Simulation summary

optB86b-vdW predicts that ZrAl2O5 [#63] (biaxially strained by +3% in the (001) plane) has a computed lowest direct band-gap energy E_dir of 4.749 eV.

LDA gives SnSi3 [#31] (strained +3.6% in shear between [010] and [100]) a computed lowest direct band-gap energy E_dir of 0.245 eV.

LDA gives B1 NaI a computed lowest direct band-gap energy E_dir of 3.363 eV. Experiment gives NaI (Fm-3m) a band gap of 5.8 eV.

PBE gives MgB2ZrO6 [#148] a computed lowest direct band-gap energy E_dir of 4.287 eV.

HSE06@PBE gives GaInP2 [#156] (biaxially strained by +3% in the (0001) plane) a computed lowest direct band-gap energy E_dir of 1.014 eV. In experiments on unstrained Ga0.5In0.5P (alloy, F-43m), the band gap is 1.85 eV (direct).

PW91 predicts that HfSiO4 [#65] has a computed lowest direct band-gap energy E_dir of 1.799 eV.

PBE0 gives GeSiO4 [#187] a computed lowest direct band-gap energy E_dir of 7.002 eV.

PBEsol predicts that w-AlN (strained +2.4% in shear between [0001] and [11-20]) has a computed lowest direct band-gap energy E_dir of 4.141 eV. Experiment gives unstrained AlN (2H, P63mc) a band gap of 6.2 eV (direct).

LDA gives Al3GaO6 [#8] a computed lowest direct band-gap energy E_dir of 3.651 eV. When Al3GaO6 (alloy, R-3c) is measured, the band gap is 7.88 eV (film, XPS energy-loss onset).

HSE06@PBE predicts that SnSi7C8 [#156] has a computed lowest direct band-gap energy E_dir of 3.446 eV.

PBEsol gives LiInO2 [P-6m2] (at 4 GPa) a computed lowest direct band-gap energy E_dir of 0.929 eV.

PBEsol gives a two-dimensional crystal of BiSbTe3 (in-plane εxx = εyy = -0.5%) a computed lowest direct band-gap energy E_dir of 1.044 eV.

PBE0@PBE gives MgSe [#186] a computed lowest direct band-gap energy E_dir of 4.127 eV. Experimentally, MgSe (zincblende, F-43m) has a band gap of 4.0 eV.

GFN1-xTB (tight binding) predicts that MoSSe [#187] (+1.6% biaxial (0001) strain at constant perpendicular cell length) (remark: doubtful: it relaxed to a cell whose proportions differ from the given one's by over 8%) has a computed lowest direct band-gap energy E_dir of 0.430 eV.

HSE06@PBE predicts that TaSbO5 [Pm] (+1.6% biaxial strain in the (100) plane) has a computed lowest direct band-gap energy E_dir of 3.610 eV.

PBE predicts that vacancy-ordered double perovskite TiCs2Cl6 has a computed lowest direct band-gap energy E_dir of 2.282 eV.

HSEsol predicts that Pb2TiSnO6 [P4/mmm] (at 9 GPa) has a computed lowest direct band-gap energy E_dir of 2.993 eV.

PBEsol gives Ruddlesden-Popper ZrSr2O4 [#139] (at 8 gigapascals) a computed lowest direct band-gap energy E_dir of 3.248 eV.

PBEsol predicts that a two-dimensional crystal of SnS (using the SnSe cell parameters) has a computed lowest direct band-gap energy E_dir of 1.347 eV.

HSE06@PBE predicts that Ge4SSe3 [#6] (biaxially strained by +3.6% in the (001) plane) has a computed lowest direct band-gap energy E_dir of 1.535 eV.

r²SCAN gives AlIn2YN4 [#139] (at 2 gigapascals) a computed lowest direct band-gap energy E_dir of 1.225 eV.

r²SCAN predicts that HfO2 [P42/nmc] (+1% biaxial strain in the (001) plane) has a computed lowest direct band-gap energy E_dir of 4.726 eV. Experimentally, unstrained HfO2 (phase not stated) has a smallest direct gap of 5.9 eV.

GW (G₀W₀@PBE) gives Al2PAs [#160] a computed lowest direct band-gap energy E_dir of 2.966 eV.

r2SCAN+rVV10 predicts that HfNBr [R-3m] (on the lattice of HfNCl) has a computed lowest direct band-gap energy E_dir of 2.780 eV.

GW (G₀W₀@PBE) predicts that wurtzite ZnS [#186] (starting prototype: wurtzite) has a computed lowest direct band-gap energy E_dir of 3.221 eV. As measured, it has a band gap of 3.91 eV (2H, 2 K, gap at Gamma).

PBE predicts that SnGeO4 [I-4m2] has a computed lowest direct band-gap energy E_dir of 1.543 eV.

PBE predicts that GaYO3 [#155] has a computed lowest direct band-gap energy E_dir of 3.188 eV.

LDA gives GeSb2SeTe3 [#8] (biaxially strained by -1% in the (010) plane) (remark: doubtful: the gap is so narrow that the bands may be crossed or inverted) a computed lowest direct band-gap energy E_dir of 0.099 eV.

HSE06 predicts that NiPS3 [#12] (+1% biaxial (001) strain at constant perpendicular cell length) has a computed lowest direct band-gap energy E_dir of 2.955 eV and a highest spin magnetic moment among all atomic sites of 1.476 Bohr magnetons. In experiments on unstrained NiPS3 (monoclinic layered honeycomb, C2/m), the ordered moment is 1.05 μB (for Ni, quoted from earlier experiment). In experiments on unstrained NiPS3 (monoclinic, C2/m), the band gap is 1.6 eV (approximate).

HSE06@PBE predicts that Al2LuLaO6 [#155] (+2.4% biaxial (0001) strain at constant perpendicular cell length) (remark: doubtful: the result may have an error that comes from the set-up or the analysis) has a computed lowest direct band-gap energy E_dir of 6.793 eV.

GW (G₀W₀@PBE) gives B1 ZnO a computed lowest direct band-gap energy E_dir of 3.262 eV. Measurements on ZnO (wurtzite, P63mc) find a band gap of 3.2 eV.

GW (G₀W₀@PBE) gives portlandite CaH2O2 (biaxially strained by +3% in the (0001) plane) a computed lowest direct band-gap energy E_dir of 6.566 eV.